Calculated properties

ordered Zr<sub>0.4</sub>Ti<sub>0.6</sub>N (space group R-3m, No. 166), uniaxially strained by +2% along [1-100] by PBE → strain averaged over the two transverse directions -0.495 %
FeTaS4 (space group P-6m2), +4.5% biaxial strain in the (0001) plane by rev-vdW-DF2 → cell volume per atom 19 Å^3/atom
PrN (space group Fm-3m), +1% biaxial strain in the (001) plane by SevenNet-0 (machine-learned potential) → E<sub>strain</sub> 2.570 meV per atom, half-trace of the in-plane stress tensor (compression negative) 2.262 GPa
In<sub>3</sub>AlN<sub>3</sub>As (space group Pm, No. 6) by PBEsol → mean distance d<sub>avg</sub> of the 4 nearest atoms from the As site 2.596 Å
PbS<sub>2</sub> (space group I4/mcm, No. 140), -0.5% isotropic strain within the (100) plane by PBE → cell volume per atom 24 Å^3/atom
Ca<sub>2</sub>Mn<sub>6</sub>As<sub>5</sub> (space group I4/mmm, No. 139) by PBE → maximum local spin moment 2.240 μ_B
RhNiAl<sub>2</sub> (space group P4/mmm, No. 123), ε = +2.4% along [001], all other strain components zero by MACE-MPA-0 (machine-learned potential) (remark: without LO-TO splitting) → highest phonon wavenumber at q = 0 (without LO–TO splitting) 339 1/cm
Lu3V3Sb4 (space group I-43d) by PBE → a 10.01 Å
InGa<sub>2</sub>N<sub>3</sub> (space group P3m1, No. 156), +2% isotropic strain within the (0001) plane by HSE06@PBE → calculated minimum vertical band gap 1.412 eV
TiPt<sub>3</sub>Al<sub>8</sub> (space group C222, No. 21) by PBEsol → cell volume per atom 16 Å^3/atom
Sr<sub>2</sub>GaSbO<sub>6</sub> (space group I4/m, No. 87) by HSE06@PBE → calculated band gap E<sub>g</sub> 2.7 eV [experimental value: band gap 3.52 eV (powder, 295 K, diffuse reflectance)]
ScIn<sub>2</sub>GaO<sub>6</sub> (space group R3, No. 146) by SevenNet-l3i5 (machine-learned potential) → cell volume per atom 12 Å^3/atom
CaZrAg2Pb2 (space group P-62m), at 6 GPa by PBE → cell volume per atom 22 Å^3/atom
Pb<sub>3</sub>Ti<sub>2</sub>SnO<sub>9</sub> (space group Cm, No. 8), [001], [010] shear strain component = +1.5% by PBEsol → conduction-band effective mass 1.40 mₑ
AgCrS2 (space group R3m), +1% biaxial strain in the (0001) plane by PBEsol → a 3.510 Å, unit-cell parameter c 19.84 Å, calculated density 5.270 g/cm^3, mean nearest-neighbour (NN) spacing 2.381 Å, minimum first-shell coordination distance d<sub>min</sub> of Cr 2.363 Å, first-shell Cr bond distance (max.) 2.416 Å [experimental value: unstrained AgCrS2 (rhombohedral, R3m): a = 3.498, c = 20.537 Å (300 K, hexagonal setting, neutron powder diffraction)]
LaSmCuO<sub>4</sub> (space group I4mm, No. 107) by PBE → density of states N(E) averaged over approximately E<sub>F</sub> ± 0.2 eV 0.766 states/eV per atom, spin polarization near the Fermi level 87.60 %, maximum local spin moment 4.919 μ_B